Computed values

mBJ predicts that CuSrF$_3$ (P2/m) (remark: doubtful) has a hole mass (harmonic mean over directions) of 6.155 m_e. GFN1-xTB (tight binding) predicts that germanium-I has a volume of 24 Å³ per atom. In the lab, Ge (Fd-3m) shows a volume of 22.63 Å³/atom (diffraction). DFT-PBE gives PdCo (Pm) ([001]–[010] shear strain: +2.25%) a magnetic moment of 1.1 μB per atom. Experiment gives unstrained PdCo (Fm-3m) a saturation moment per atom of 1.16 μB (extrapolated to 0 K and infinite field, magnetic induction). DFT-PBE gives NiCo$_3$Si$_4$ (R3) a formation energy of -0.6 eV per atom. DFT-r2SCAN gives manganese(II) sulfide (P6$_3$/mmc) (at p = 20 GPa) a magnetic moment of 0.0 μB per atom. PET-MAD-S 1.6 (machine-learned potential) gives magnesia (P4$_2$/mnm) (keeping the ZnO lattice) (remark: without LO-TO splitting) a highest zone-center phonon of 621 cm⁻¹. Experimentally, unstrained MgO (rocksalt, Fm-3m) has a highest zone-centre phonon of 396 cm⁻¹ (single crystal, 300 K, infrared spectroscopic ellipsometry). PET-OMat-S (machine-learned potential) gives antiperovskite CdCNi$_3$ (Pm$\bar{3}$m) a volume of 11 Å³ per atom. CHGNet 0.3.0 (machine-learned potential) predicts that cadmium diarsenide (I4$_1$22) (+2% (001) biaxial strain) (remark: without LO-TO splitting) has a highest zone-center phonon of 193 cm⁻¹. DFT-PBEsol gives Ti$_2$Ni (Fm$\bar{3}$m) a density of states within about 0.2 eV of the Fermi level of 1.795 states/eV per atom, a shear modulus (Hill average) of 12.03 GPa, a Young's modulus (Hill average) of 34.99 GPa, an elastic constant C11 of 164.9 GPa, an elastic constant C12 of 111.2 GPa and an elastic constant C44 of 6.54 GPa. PET-MAD-S 1.6 (machine-learned potential) predicts that Ga2B3N3P2 (Cm) (at 10 GPa) has a volume of 10 Å³ per atom. DFT-r2SCAN predicts that ordered Ge$_{0.9}$Si$_{0.1}$ (I$\bar{4}$m2) (+2.4% (001) biaxial strain) has a volume of 23 Å³ per atom. DFT-r2SCAN predicts that Cd3S2Te (P3m1) has a shear modulus (Hill average) of 15.85 GPa, a Young's modulus (Hill average) of 43.16 GPa, an elastic constant C11 of 78.75 GPa, an elastic constant C12 of 40.30 GPa and an elastic constant C13 of 36.24 GPa.